Task: estimate the HSE06 result for the (11-20) surface of A-type Sc2O3 (film thickness 10.1 Å).
Answer: theoretical minimum direct band gap 4.384 eV
Measurements on bulk Sc2O3 (Ia-3) find a band gap of 5.7 eV.

Q: What does WC give for ordered Zr0.5Ti0.5O2 (#11)?
A: The theoretical minimum direct band gap is 3.312 eV.
In experiments on Zr0.5Ti0.5O2 (alloy, Pbcn), the band gap is 3.65 eV (diffuse reflectance at room temperature).